Calculated properties

When Ga8Te2Se5S (space group Pm, No. 6) is calculated with PBE+D3(BJ), the cell parameter a is 6.626 angstrom, the b is 3.840 angstrom and the c-axis lattice parameter is 16.20 angstrom.
When Y at the Lu position in lutetium(III) fluoride (space group P-3m1, No. 164) (1-in-9 replacement) is calculated with DFT (PBE), the cell parameter a is 3.885 angstrom, the c-axis lattice parameter is 4.265 angstrom, the mean distance between the dopant and its 8 nearest neighbours is 2.286 angstrom and the lattice volume change on a per-atom basis is 0.928 %.
Experimentally, BaRu2As2 (I4/mmm) has a = 4.152, c = 12.25 Å (ThCr2Si2-type tetragonal, 300 K, powder XRD). We ran DFT (PBEsol) on ThCr2Si2-type BaRu2As2 (space group I4/mmm) and found that its cell parameter a is 4.148 angstrom, its c-axis lattice parameter is 12.11 angstrom, its volumetric mass density is 7.801 g/cm³, its average distance from each atom to its closest neighbor is 2.618 angstrom and its shortest interatomic distance is 2.413 angstrom.
When elemental selenium (space group C2, No. 5) is calculated with DFT (PBEsol), the cell parameter a is 12.46 angstrom, the b is 12.31 angstrom and the c-axis lattice parameter is 8.760 angstrom.
When ordered Sn0.25Si0.75C (space group P-43m, No. 215) is calculated with DFT (PBE), the cell parameter a is 4.551 angstrom.
We ran r2SCAN meta-GGA on Sn substituting for Sb (next to 1 Cd and 3 In) in SrInCdSb2 (space group P3m1) (16.7% Sn) and found that its cell parameter a is 4.916 angstrom, its c-axis lattice parameter is 7.605 angstrom, its mean distance between the dopant and its 4 nearest neighbours is 2.915 angstrom and its lattice volume change on a per-atom basis is -0.713 %.
When ordered Sc0.5In0.5N (space group Cm, No. 8) is calculated with DFT (PBEsol), the cell parameter a is 14.10 angstrom, the b is 3.234 angstrom, the c-axis lattice parameter is 6.441 angstrom, the volumetric mass density is 6.544 g/cm³, the average distance from each atom to its closest neighbor is 2.246 angstrom and the conventional unit cell angle β is 103.2 degrees.
When LiZr (space group P4/nmm, No. 129) is calculated with DFT (PBEsol), the cell parameter a is 3.017 angstrom, the c-axis lattice parameter is 9.190 angstrom, the volumetric mass density is 3.898 g/cm³, the average distance from each atom to its closest neighbor is 3.007 angstrom and the shortest interatomic distance is 2.998 angstrom.
When GaAl (space group Cmmm) is calculated with DFT (PBEsol), the cell parameter a is 8.104 angstrom, the b is 11.51 angstrom, the c-axis lattice parameter is 2.906 angstrom, the volumetric mass density is 4.738 g/cm³, the average distance from each atom to its closest neighbor is 2.857 angstrom and the shortest interatomic distance is 2.839 angstrom.
We ran DFT (PBEsol) on N substituting for C (5-fold site) in HfC (space group P63mc) (1 in 16) and found that its cell parameter a is 3.775 angstrom, its c-axis lattice parameter is 9.338 angstrom, its mean distance between the dopant and its 5 nearest neighbours is 2.242 angstrom and its lattice volume change on a per-atom basis is 1.385 %.
In experiments on GaLi (Fd-3m), a = 6.2 Å (NaTl type). We ran r2SCAN meta-GGA on GaLi (space group Fd-3m, No. 227) and found that its cell parameter a is 6.167 angstrom.
In experiments on PtFe3 (Pm-3m), a = 3.76 Å (cP4). When L12 PtFe3 is calculated with DFT (PBE), the cell parameter a is 3.742 angstrom, the volumetric mass density is 11.49 g/cm³, the average distance from each atom to its closest neighbor is 2.646 angstrom and the shortest interatomic distance is 2.646 angstrom.
When Si substituting for P in K4ZnP2 (space group R-3m) (1 in 8) is calculated with DFT (PBEsol), the cell parameter a is 5.601 angstrom, the c-axis lattice parameter is 26.16 angstrom, the average nearest-neighbor distance at the doped site is 2.290 angstrom and the lattice volume change on a per-atom basis is 1.638 %.
When Sr at the Ba position (5-fold site) in PbAl5Ba5 (space group P-6m2, No. 187) (1-in-15 replacement) is calculated with r2SCAN meta-GGA, the cell parameter a is 6.076 angstrom, the c-axis lattice parameter is 11.17 angstrom, the mean distance between the dopant and its 5 nearest neighbours is 3.503 angstrom and the lattice volume change on a per-atom basis is -1.053 %.
When I at the Se position in pyrite-type CdSe2 (space group Pa-3, No. 205) (1-in-16 replacement) is calculated with DFT (PBEsol), the cell parameter a is 6.661 angstrom, the average nearest-neighbor distance at the doped site is 2.927 angstrom and the lattice volume change on a per-atom basis is 2.221 %.
We ran DFT (PBEsol) on Cd substituting for La in CsLaS2 (space group R-3m) (1 in 7) and found that its cell parameter a is 4.246 angstrom, its c-axis lattice parameter is 23.75 angstrom, its mean distance between the dopant and its 6 nearest neighbours is 2.787 angstrom and its lattice volume change on a per-atom basis is -1.919 %.
When I at the Se position in clausthalite (lead monoselenide) (25% I doping) is calculated with rev-vdW-DF2, the cell parameter a is 6.332 angstrom, the mean distance between the dopant and its 6 nearest neighbours is 3.228 angstrom and the lattice volume change on a per-atom basis is 7.240 %.
When H at the F position in Be2KBO3F2 (space group R32, No. 155) (1-in-8 replacement) is calculated with DFT (PBEsol), the cell parameter a is 4.431 angstrom, the c-axis lattice parameter is 18.71 angstrom, the average nearest-neighbor distance at the doped site is 1.454 angstrom and the lattice volume change on a per-atom basis is -0.551 %.
We ran DFT (PBEsol) on P substituting for S in SnGe2SSe2 (space group P3m1) (1 in 4) and found that its cell parameter a is 3.890 angstrom, its c-axis lattice parameter is 10.13 angstrom, its mean distance between the dopant and its 6 nearest neighbours is 2.721 angstrom and its lattice volume change on a per-atom basis is -1.471 %.
When ScTe2Sb3Se (space group R3m, No. 160) is calculated with DFT (PBE), the cell parameter a is 4.248 angstrom, the c-axis lattice parameter is 39.55 angstrom, the volumetric mass density is 6.000 g/cm³, the average distance from each atom to its closest neighbor is 2.948 angstrom and the shortest interatomic distance is 2.860 angstrom.
When Ni2MnSi (space group Fm-3m) is calculated with DFT (PBEsol), the cell parameter a is 5.620 angstrom.
We ran DFT (PBE) on Zn substituting for Ga in a sheet of InGaTe2 (1 in 9) and found that its cell parameter a is 4.273 angstrom, its geometric thickness (center to center of the outermost atoms) is 5.341 angstrom, its mean distance between the dopant and its 4 nearest neighbours is 2.692 angstrom and its relative change in area per atom is 0.785 %.
When Hf substituting for Ti (site 1 of 3) in NbTi3Si4 (space group Pmmm) (under +1% of biaxial strain in the (001) plane (on the ordered crystal's own axes), 16.7% Hf) is calculated with DFT (PBEsol), the cell parameter a is 3.584 angstrom, the b is 4.355 angstrom, the c-axis lattice parameter is 7.587 angstrom, the mean distance between the dopant and its 12 nearest neighbours is 2.827 angstrom and the lattice volume change on a per-atom basis is 1.098 %.
We ran DFT (PBE) on Hg2PBr (space group R3m, No. 160) and found that its cell parameter a is 4.391 angstrom, its c-axis lattice parameter is 22.80 angstrom, its volumetric mass density is 6.702 g/cm³, its average distance from each atom to its closest neighbor is 2.601 angstrom and its shortest interatomic distance is 2.455 angstrom.